Simulation summary

HSE06 hybrid DFT predicts that monoclinic RbMoO3Cl (P21/m, monoclinic) (on the lattice of RbUO3Cl) has a computed smallest direct gap of 2.431 eV.

HSE06 hybrid DFT gives tetragonal BeCN2 (I-42d, tetragonal) (+0.75% biaxial strain in the (001) plane) a computed smallest direct gap of 5.951 eV, a harmonic average of the effective mass of holes over crystal directions of 1.728 m_0, an elastic strain energy of 0.271 meV per atom and an average in-plane stress (tensile positive) of 0.885 GPa.

r2SCAN+rVV10 gives monoclinic C6H4BCl3N2Se (C2/m, monoclinic) a computed smallest direct gap of 1.767 eV.

r2SCAN meta-GGA gives a sheet of BiOBr (on the lattice of BiOCl) a computed smallest direct gap of 3.528 eV.

HSE06 hybrid DFT predicts that PbSbF5 (Cc) has a computed smallest direct gap of 5.847 eV.

DFT (PBEsol) gives V2SnO6 (C2/c) (on the lattice of Ta2SnO6) a computed smallest direct gap of 0.918 eV.

HSE06+D3(BJ) predicts that monoclinic C6H8N2 (P21/c, monoclinic) has a computed smallest direct gap of 4.261 eV.

PBEsol0 predicts that cubic Ti6Al2O (Fm-3m, cubic) (on the lattice of Ti6In2O) (remark: doubtful) has a computed smallest direct gap of 1.070 eV.

HSE06 hybrid DFT gives trigonal Cs2AgCoCl6 (P-3m1, trigonal) a computed smallest direct gap of 2.440 eV.

RS-DDH predicts that rhombohedral N (elemental nitrogen) (R-3c, rhombohedral) (at 1 GPa) has a computed smallest direct gap of 13.09 eV. Measurements on N2 (Pa-3) find an optical gap of 8.5 eV (film, 6 K, VUV absorption).

DFT-LDA gives Mn2GeSe4 (I-42m) (-0.8% uniaxial strain along [001]) a computed smallest direct gap of 1.020 eV.

r2SCAN+D3(BJ) predicts that monoclinic GeF4 (tetrafluorogermane) (C2/c, monoclinic) (+3% biaxial strain in the (010) plane, other dimensions held) has a computed smallest direct gap of 6.685 eV.

r2SCANh predicts that triclinic C16H10HgN4O2 (P-1, triclinic) has a computed smallest direct gap of 2.690 eV.

DFT-LDA gives tetragonal Cu2CrSe4 (I-42m, tetragonal) (+2% uniaxial strain along [001]) (remark: doubtful: the gap is so narrow that the bands may be crossed or inverted) a computed smallest direct gap of 0.336 eV.

r2SCAN+D4 gives orthorhombic C2N2 (oxalonitrile) (Pbca, orthorhombic) (-2% biaxial strain in the (001) plane) a computed smallest direct gap of 5.209 eV.

GW (G0W0 from PBE) predicts that wurtzite aluminium arsenide (P63mc, hexagonal) (+2% uniaxial strain along [0001], other dimensions held) has a computed smallest direct gap of 2.405 eV. In experiments on unstrained AlAs (zincblende, F-43m), the smallest direct gap is 2.95 eV (300 K).

PBE0-1/3 gives monoclinic K4Ag3AuZr2S8 (C2, monoclinic) (+0.8% uniaxial strain along [001]) a computed smallest direct gap of 3.880 eV.

HSE06 hybrid DFT predicts that tetragonal KLiCrO4 (I-4, tetragonal) (-1% biaxial strain in the (001) plane) has a computed smallest direct gap of 4.667 eV, a harmonic average of the effective mass of holes over crystal directions of 5.276 m_0, an elastic strain energy of 0.486 meV per atom and an average in-plane stress (tensile positive) of -0.352 GPa.

PBEsol0 predicts that trigonal SiSb4Te7 (P-3m1, trigonal) (remark: doubtful) has a computed smallest direct gap of 1.034 eV.

HSE06 hybrid DFT predicts that tetragonal SrCaF4 (P4/mmm, tetragonal) has a computed smallest direct gap of 9.002 eV.

HSE06+D3(BJ) predicts that rhombohedral MoO2 (molybdenum(IV) oxide) (R3m, rhombohedral) has a computed smallest direct gap of 2.228 eV.

HSE06 hybrid DFT gives tetragonal BaScSiF (P4/nmm, tetragonal) a computed smallest direct gap of 1.417 eV.

HSE06+D3 predicts that monoclinic Y2In2SeS5 (Cm, monoclinic) has a computed smallest direct gap of 1.573 eV.

HSE06 hybrid DFT predicts that AlN (aluminium nitride) (+1.5% shear strain between [1-100] and [11-20]) has a computed smallest direct gap of 5.616 eV, a harmonic average of the effective mass of holes over crystal directions of 0.672 m_0, an elastic strain energy of 0.989 meV per atom and a shear stress τ of 1.995 GPa. In the lab, unstrained AlN (wurtzite, P63mc) shows a band gap of 6.02 eV (298 K).

evGW0@PBEsol predicts that InGa3Al2N6 (C222) (-2% biaxial strain in the (001) plane) has a computed smallest direct gap of 3.061 eV.

HSE06+D3(BJ) predicts that triclinic C16H15 (P-1, triclinic) (at 0.5 GPa) (remark: doubtful: the cell isn't fully relaxed) has a computed smallest direct gap of 1.575 eV.

HSE06+D3 gives monoclinic C12H10Se2 (P21/c, monoclinic) a computed smallest direct gap of 2.997 eV.

r2SCAN meta-GGA predicts that tetragonal Ca2ZrS2Se2 (I4/mmm, tetragonal) has a computed smallest direct gap of 0.497 eV.

B3LYP predicts that orthorhombic CaGa2Se2Te2 (Cccm, orthorhombic) (+3.6% biaxial strain in the (001) plane) has a computed smallest direct gap of 2.206 eV.

PBEsol0 gives β-InSe (P63/mmc) (+2% biaxial strain in the (0001) plane) a computed smallest direct gap of 1.242 eV. Measurements on unstrained InSe (P63/mmc) find a band gap of 1.34 eV (single crystal, 17 K, optical absorption edge).

HSE06+D3(BJ) gives monoclinic C2F3N (P21/c, monoclinic) (at 1.5 GPa) a computed smallest direct gap of 8.615 eV.

PBE0 predicts that monoclinic MgZn2Hg2Te5 (Cm, monoclinic) has a computed smallest direct gap of 1.879 eV.